Calculated properties

When InSnO3I in Pmmm is calculated with DFT (PBEsol), the lattice constant a is 3.732 Å, the cell length b is 4.131 Å, the lattice constant c is 6.613 Å, the calculated density is 6.653 g/cm3, the average nearest-neighbour interatomic distance is 2.169 Å and the mean separation ⟨d⟩ between iodine and its 4 closest neighbors is 2.784 Å.
When Ge2Si in C2/m is calculated with r2SCAN meta-GGA, the lattice constant a is 13.10 Å, the cell length b is 3.954 Å, the lattice constant c is 5.586 Å, the calculated density is 4.399 g/cm3, the average nearest-neighbour interatomic distance is 2.386 Å and the β angle of the conventional unit cell is 115.2 deg.
When Cr substituting for Mo in HfMoSe3Te in P3m1 (1 in 4) is calculated with rev-vdW-DF2 (remark: doubtful), the lattice constant a is 3.471 Å, the lattice constant c is 13.38 Å, the average nearest-neighbor distance at the 6-coordinate dopant site is 2.508 Å and the ΔV/V (per-atom volumes) is -0.874 %.
We ran DFT (PBE) on a substitutional Co impurity at the Mn site (Co(Mn)) in B2 MnPd (substitution level 1/16) and found that its lattice constant a is 3.099 Å, its average nearest-neighbor distance at the 8-coordinate dopant site is 2.660 Å and its ΔV/V (per-atom volumes) is -0.761 %.
We ran r2SCAN meta-GGA on a substitutional In impurity at the Mg site (In(Mg)) (site 1 of 2) in intermetallic Mg4Ag5Cd in P4/mmm (25% In substitution) and found that its lattice constant a is 3.389 Å, its lattice constant c is 16.16 Å, its average nearest-neighbor distance at the 8-coordinate dopant site is 2.970 Å and its ΔV/V (per-atom volumes) is 2.571 %.
When a substitutional Ga impurity at the Zn site (Ga(Zn)) in ZnSiN2 in R-3m (substitution level 1/7) is calculated with DFT (PBEsol), the lattice constant a is 2.836 Å, the lattice constant c is 14.94 Å, the average nearest-neighbor distance at the 6-coordinate dopant site is 2.197 Å and the ΔV/V (per-atom volumes) is 1.336 %.
We ran r2SCAN meta-GGA on ullmannite NiSbS and found that its lattice constant a is 5.930 Å. In experiments on it, a = 5.91 Å (ullmannite, X-ray diffraction).
We ran DFT (PBEsol) on the zirconium tantalum aluminum carbide Zr3TaAl2C2 in P3m1 and found that its lattice constant a is 3.226 Å and its lattice constant c is 14.35 Å.
When intermetallic IrCu in R-3m is calculated with r2SCAN meta-GGA, the lattice constant a is 2.680 Å, the lattice constant c is 12.70 Å, the calculated density is 16.14 g/cm3, the average nearest-neighbour interatomic distance is 2.621 Å and the shortest nearest-neighbor distance is 2.621 Å.
When a substitutional S impurity at the N site (S(N)) in anti-NiAs-type NbN (substitution level 1/18) is calculated with DFT (PBEsol), the lattice constant a is 2.982 Å, the lattice constant c is 5.559 Å, the average nearest-neighbor distance at the 6-coordinate dopant site is 2.331 Å and the ΔV/V (per-atom volumes) is 2.662 %.
When In4TeSeS2 in Cm is calculated with PBE+D3(BJ), the lattice constant a is 17.04 Å, the cell length b is 4.033 Å, the lattice constant c is 6.959 Å, the calculated density is 5.128 g/cm3, the average nearest-neighbour interatomic distance is 2.598 Å and the β angle of the conventional unit cell is 98.74 deg.
We ran DFT (PBE) on marcasite LiO2 in Pnnm and found that its lattice constant a is 4.109 Å, its cell length b is 4.917 Å and its lattice constant c is 2.647 Å. In the lab, LiO2 (Pnnm) shows a = 3.992, b = 4.877, c = 2.961 Å (diffraction, on the paper's own axes).